BaCaAlF7 (P2/c): theory against experiment

Volume
- experiment: 13.59 Å³/atom (293 K, diffraction)
- calculated, r2SCAN+rVV10: 13.24 Å³/atom
- calculated, DFT (r2SCAN): 13.47 Å³/atom